Calculated properties

1. galenobismutite (PbBi2S4): RPBE (remark: it relaxed far from the starting structure) cell parameter a 12.932 Å, lattice parameter b 4.104 Å, lattice parameter c 15.217 Å; vs experimental value: a = 11.802, b = 4.076, c = 14.569 Å (diffraction, on the paper's own axes)